First-principles data

Ge7C (space group P3m1), +4.5% shear strain between [0001] and [1-100] by GFN1-xTB (tight binding) → density of states N(E) averaged over approximately EF ± 0.4 eV 0.178 states/eV per atom, elastic strain energy 2.996 meV/atom, stress in shear 1.043 GPa
WAg (space group Pmma, #51) by DFT-r2SCAN → volume per atom 16.4 Å^3/atom
SbAuNAs (space group R3m, #160), at 3 GPa by MACE-MPA-0 (machine-learned potential) → volume per atom 20.7 Å^3/atom
T′-Pr2CuO4 (space group I4/mmm), +1% biaxial strain in the (001) plane by MACE-MPA-0 (machine-learned potential) → volume per atom 14.4 Å^3/atom; vs observed: unstrained Pr2CuO4 (I4/mmm): volume 13.69 Å³/atom (diffraction)
MnRuPtPd (space group Pmmm, #47), on the lattice of MnFePtPd by DFT (LDA) → total magnetic moment per atom 0.67 μ_B/atom
orthorhombic LiInS2, +1.5% shear strain between [100] and [010] by DFT-PBE → calculated min. direct gap 2.187 eV; vs observed: unstrained LiInS2 (Pna21): band gap 3.57 eV (298 K)
BaSrZrHfO6 (space group Pmmm) by DFT-PBEsol → calculated E_gap 3.34 eV
Zr2Ge2PCl (space group P4mm, #99) by DFT-r2SCAN (remark: doubtful: it includes the strain energy of another functional's geometry) → formation energy -1.00 eV per atom
CdCrSe2 (space group R3m, #160), -1% uniaxial strain along [11-20] by SevenNet-0 (machine-learned potential) → volume per atom 27.1 Å^3/atom
VCo2NiSi2 (space group Pmn2_1, #31) by DFT-PBE → volume per atom 11.7 Å^3/atom
LiNbO3 (space group Cmcm) by MS2 (remark: doubtful: it includes the strain energy of another functional's geometry) → energy difference ΔE with respect to the R3c phase 149.6 meV/atom
Ga4PAsSb2 (space group Pm, #6) by DFT-PBE → volume per atom 26.0 Å^3/atom
Li2InSn (space group Fm-3m, #225), at 2 GPa by PET-OMAD-S (machine-learned potential) → lowest Γ-point phonon frequency excluding acoustic modes (imaginary reported as negative) 91.37 cm⁻¹
Zr10AlPb6Sn (space group P-31m), +2.25% uniaxial strain along [11-20] by DFT-r2SCAN → unit-cell edge length c 5.958 Å, D_calc 9.252 g/cc, mean nearest-neighbour distance 2.935 Å, min. Pb–1NN distance 3.033 Å, largest Pb–ligand distance in the first coordination shell 3.829 Å, mean lateral strain ε_lat -0.519 %
SnO (space group Pmn21), +2.25% shear strain between [001] and [100] by PET-MAD-S 1.6+D3(BJ) (machine-learned potential) → elastic strain energy 0.745 meV/atom, stress in shear 0.584 GPa
BiSbTe3, ultrathin sheet, +3% biaxial strain in its plane by DFT-PBEsol → ionisation energy 5.30 eV
ordered W0.5Mo0.5O3, ultrathin sheet by DFT-PBE (remark: doubtful) → min. W–1NN distance 1.690 Å
Ti3Nb2N5 (space group Immm), +2% biaxial strain in the (001) plane, other dimensions held by PET-MAD-S 1.6 (machine-learned potential) → elastic strain energy 14.69 meV/atom, average of the two in-plane principal stresses (tension taken as positive) 11.08 GPa
Cd3Pr (space group R-3m), -1% biaxial strain in the (0001) plane by DFT (LDA) → calculated E_gap 0.00 eV
Co3Au (space group Pm-3m) by vdW-DF-C09 → calculated E_gap 0.00 eV
Hf2N (space group P42/mnm), +2.4% biaxial strain in the (001) plane by SevenNet-l3i5 (machine-learned potential) → elastic strain energy 15.01 meV/atom, average of the two in-plane principal stresses (tension taken as positive) 6.281 GPa
BaLa2V5 (space group P6_3/mmc, #194) by DFT-PBE → maximum local spin moment 1.500 μ_B
Mn2Si5 (space group P4/mmm, #123) by MACE-MPA-0 (machine-learned potential) → volume per atom 13.6 Å^3/atom
PtSSe (space group P-3m1, #164), P-3m1 order with 25% unlike pairs by rev-vdW-DF2 → density of states N(E) averaged over approximately EF ± 0.4 eV 0.192 states/eV per atom